tetragonal LiCd₂GaO₄ (I4̄2m, no. 121) / HISS / volume 13 Å³ per atom
hexagonal Ru₅Ni (P6̄m2, no. 187), under 5 GPa / DFT-PBEsol / volume 13 Å³ per atom
Sn5Si3 (Amm2) / DFT-r2SCAN / volume 29 Å³ per atom
cubic NbRhNi₄ (F4̄3m, no. 216) / r²SCAN+rVV10 / volume 12 Å³ per atom
RbK5P2 (P3m1), -1.5% biaxial strain in the (0001) plane / DFT-PBEsol / volume 34 Å³ per atom
monoclinic CaGe₄O₉ (C2, no. 5) / r²SCAN+rVV10 / volume 12 Å³ per atom
Cd2Zn3Se3Te2 (R3m), -0.5% biaxial strain in the (11-20) plane / HISS+SOC / volume 27 Å³ per atom
trigonal W₂S₃Te (P3m1, no. 156), uniaxial [112̄0] strain of +2% / PET-OMat-S+D3(BJ) (machine-learned potential) / volume 19 Å³ per atom
In3Al4P7 (R3m) / GFN1-xTB (tight binding) / volume 23 Å³ per atom
Cu6InSn (Fm-3m) / DFT-PBEsol / volume 14 Å³ per atom
Al2BPAs2 (P3m1) / DFT-PBEsol / volume 19 Å³ per atom
hexagonal SrAg₅ (P6/mmm, no. 191), under biaxial strain of +3% in the (112̄0) plane / DFT-PBEsol / volume 22 Å³ per atom [experimental value: unstrained SrAg5 (P6/mmm): volume = 21.29 Å³/atom (diffraction)]
delafossite copper aluminum oxide (R3̄m, no. 166), uniaxial [0001] strain of +2% / PET-OMat-S (machine-learned potential) / volume 10 Å³ per atom [experimental value: unstrained CuAlO2 (R-3m): volume = 10.04 Å³/atom (diffraction)]
Rb3P (P6/mmm) / DFT-r2SCAN / volume 55 Å³ per atom
tetragonal GaAl₄As₂Bi₃ (I4̄m2, no. 119) / DFT-PBEsol / volume 28 Å³ per atom
NaSrAlH6 (F-43m) / DFT-PBEsol / volume 11 Å³ per atom
trigonal ZnBr₂ (zinc bromide) (P3̄m1, no. 164) / PET-MAD-S 1.6+D3(BJ) (machine-learned potential) / volume 25 Å³ per atom [experimental value: ZnBr2 (I41/acd): volume = 29.42 Å³/atom (diffraction)]
tetragonal MgInGaTe₄ (I4̄, no. 82) / PET-OMat-S (machine-learned potential) / volume 35 Å³ per atom
Cs2MoO2S2 (C2/c) / DFT-r2SCAN / volume 29 Å³ per atom
Hg2SiGePAs3 (P1) / DFT-r2SCAN / volume 24 Å³ per atom
monoclinic Sr₆Te₃S₂Se (C2, no. 5) / r²SCAN+D3(BJ)-ATM / volume 33 Å³ per atom
AlB3P4 (R3m) / DFT-HSE06 / volume 14 Å³ per atom
tetragonal TaRu₂Si (P4/mmm, no. 123) / SCAN+rVV10 / volume 14 Å³ per atom
trigonal RbCaSbI₆ (P312, no. 149) / DFT (LDA) (remark: doubtful: it relaxed to a cell whose proportions differ from the given one's by over 8%) / volume 43 Å³ per atom